formula	space group	functional	result	lab value
zinc blende CdTe	F-43m	r²SCAN	cell volume per atom 35 Å³ per atom	volume = 34.01 Å³/atom (diffraction)
ZnGeO3	Amm2	r²SCANh	calculated lowest direct bandgap 2.902 eV	-